Simulation summary

Q: What does PBE give for tetragonal IrCo₂Al (P4/mmm) (remark: doubtful: it includes the strain energy of another functional's geometry)?
A: The heat of formation is -0.18 eV atom⁻¹.

When unstrained Te (P3121) is measured, the volume is 33.94 Å³/atom (diffraction).
Q: What does PBEsol give for Te (Pm-3m) (-2.4% biaxial strain in the (001) plane)?
A: The volume per atom is 30.2 Å³/atom.

Task: estimate the HSE03 result for cubic PbTiO₃.
Answer: calculated Eg 2.48 eV

As measured, Si0.75Ge0.25 (diamond-type random alloy, Fd-3m) has a highest zone-centre phonon of 502 cm⁻¹ (film, 300 K, Raman scattering).
Task: estimate the GFN1-xTB (tight binding) result for rhombohedral GeSi₃ (R3m) (P = 4 GPa) (remark: without LO-TO splitting).
Answer: highest phonon wavenumber at q = 0 (without LO–TO splitting) 479 1/cm

Task: estimate the GFN1-xTB (tight binding) result for B3 AlP.
Answer: volume per atom 21.5 Å³/atom

Task: estimate the PBE result for rhombohedral MgZnGe₂O₆ (R3) (remark: doubtful).
Answer: orientationally averaged effective hole mass (harmonic average) 2.518 m_0

Measurements on unstrained ZrRuSi (P-62m) find a volume of 15.78 Å³/atom (diffraction).
Q: What does PBEsol give for hexagonal ZrRuSi (P6̄2m) (+1% equibiaxial strain in (112̄0))?
A: The volume per atom is 15.8 Å³/atom.

Task: estimate the PBE result for trigonal SiSn (P3m1).
Answer: density of states N(E) averaged over approximately EF ± 0.2 eV 0.151 states/eV per atom

Q: What does revPBE give for fcc LaH₃?
A: The lowest zone-center optical phonon frequency (negative if imaginary) is 274.3 1/cm.

Task: estimate the PBE result for orthorhombic Nb₂ZrO₆ (Immm) (-2.25% equibiaxial strain in (001)).
Answer: density of states N(E) averaged over approximately EF ± 0.2 eV 0.975 states/eV per atom and average in-plane stress (tensile positive) -9.209 GPa

Q: What does PET-OMat-S (machine-learned potential) give for hexagonal-diamond Ge (biaxially strained by +3.6% in the (101̄0) plane, cell otherwise fixed)?
A: The total energy per atom referenced to zero strain is 24.13 meV per atom and the average in-plane stress (tensile positive) is 4.244 GPa.

When unstrained Cs2NaInCl6 (Fm-3m) is measured, the optical gap is 4.9 eV (powder, UV-vis absorption).
Task: estimate the HSE06@PBE result for Cs2NaInCl6 (Fm-3m) (-0.8% biaxial strain in the (001) plane).
Answer: calculated lowest direct band-gap energy E_dir 4.572 eV

When KTaO3 (Pm-3m) is measured, the electron mass is 0.8 m_e (perovskite, density-of-states, Seebeck coefficient).
Task: estimate the PBE result for cubic KTaO₃ (Pm3̄m).
Answer: average electron effective mass 0.41 m_0

Q: What does PBEsol give for tetragonal Pb₂Hg₃S₅ (I4̄m2) (-3% equibiaxial strain in (001))?
A: The volume per atom is 28.2 Å³/atom.

Q: What does PET-OMat-S (machine-learned potential) give for Hg5S3Te2 (R3m)?
A: The compression modulus is 40 GPa.

Task: estimate the LDA result for hexagonal CdSnS₂ (P6̄m2).
Answer: volume per atom 27.9 Å³/atom

Task: estimate the LAK result for rhombohedral In₄AlSb₅ (R3m).
Answer: heat of formation -0.30 eV atom⁻¹

Q: What does PBE give for tetragonal BaPbTi₂O₆ (I4mm) (-1% equibiaxial strain in (110))?
A: The volume per atom is 13.9 Å³/atom.

Q: What does rigid-ion Morse (force field) give for MgNiTi2O6 (R3) (at 2.5 GPa)?
A: The volume per atom is 10.3 Å³/atom.

Task: estimate the vdW-DF-cx result for trigonal HfPd₂Te₄Se₂ (P3m1) (+1.6% equibiaxial strain in (0001)).
Answer: calculated Eg 0.00 eV

Q: What does PBE give for rhombohedral CdMnO₂ (R3̄m) (biaxially strained by +2.25% in the (0001) plane, cell otherwise fixed) (remark: not the ground state; doubtful)?
A: The density of states N(E) averaged over approximately EF ± 0.2 eV is 0.149 states/eV per atom and the degree of spin polarisation around EF is 84.77 %.

Q: What does r2SCAN+rVV10 give for orthorhombic Pt₇FeNi₈ (Fmmm) (remark: doubtful: it includes the strain energy of another functional's geometry)?
A: The heat of formation is -0.13 eV atom⁻¹.

Task: estimate the SCAN result for cubic MnCoS (P4̄3m).
Answer: net magnetic moment μ 1.32 μB/atom

Q: What does r2SCAN+SOC give for trigonal In₂AlAsSb₂ (P3m1) (-0.8% equibiaxial strain in (0001)) (remark: doubtful)?
A: The density of states N(E) averaged over approximately EF ± 0.2 eV is 0.022 states/eV per atom.